Within DFT-PBEsol, CdCN2 (R-3m) (+1.5% uniaxial strain along [11-20], other dimensions held) is found to have a calculated lowest direct band-gap energy E_dir of 2.329 eV. Within hybrid DFT (HSE06), Be₂Zn₃CdSe₂Te₄ (C2, no. 5) (-1% uniaxial strain parallel to [100]) is found to have a calculated lowest direct band-gap energy E_dir of 2.139 eV, a strain energy E_s of 0.405 meV per atom and a uniaxial stress (+ tensile, − compressive) of -0.501 GPa. Within WC, rhombohedral KNbO3 (R3m) (+2.4% biaxial strain in the (11-20) plane, other dimensions held) is found to have a calculated lowest direct band-gap energy E_dir of 3.414 eV. Within DFT (LDA), ScInPbBr6 (P312) is found to have a calculated lowest direct band-gap energy E_dir of 2.148 eV. When MgF2 (P42/mnm) is measured, the optical gap is 11.8 eV (single crystal, approximate one-photon absorption edge). Within DD-r²SCANH, magnesium fluoride (Pa-3, no. 205) is found to have a calculated lowest direct band-gap energy E_dir of 13.26 eV. As measured, BaTa2O6 (tetragonal, P4/mbm) has a band gap of 3.8 eV. barium metatantalate (P4/mmm, no. 123) was studied in hybrid DFT (HSE06), where its calculated lowest direct band-gap energy E_dir equals 3.947 eV. Within hybrid DFT (HSE06), MgCdSe₂ (R3m, no. 160) (under uniaxial strain of -3.6% in the [0001] direction, other dimensions fixed) is found to have a calculated lowest direct band-gap energy E_dir of 2.416 eV, a strain energy E_s of 9.591 meV per atom and a uniaxial stress (+ tensile, − compressive) of -2.993 GPa. K₄H₂ClBr (P2/m, no. 10) was studied in GW (G₀W₀@r²SCAN), where its calculated lowest direct band-gap energy E_dir equals 6.461 eV. As measured, unstrained Ta2O5 (Amm2) has a band gap of 4.0 eV (powder, diffuse reflectance). B-tantala (-1% biaxial strain parallel to (001)) was studied in hybrid DFT (HSE06), where its calculated lowest direct band-gap energy E_dir equals 5.040 eV. ZrSn₂S₆ (R-3, no. 148) was studied in HSE06+D3(BJ), where its calculated lowest direct band-gap energy E_dir equals 1.717 eV. GaAl₂PAs₂ (I-4m2, no. 119) (+1.2% biaxial strain parallel to (001)) was studied in DD-RSH-CAM, where its calculated lowest direct band-gap energy E_dir equals 2.067 eV. When MgZn2O3 (alloy, P63mc) is measured, the band gap is 3.99 eV (film, optical transmission). Within BLYP+D3(BJ), MgZn2O3 (I4/mmm) (at 6 GPa) is found to have a calculated lowest direct band-gap energy E_dir of 3.051 eV.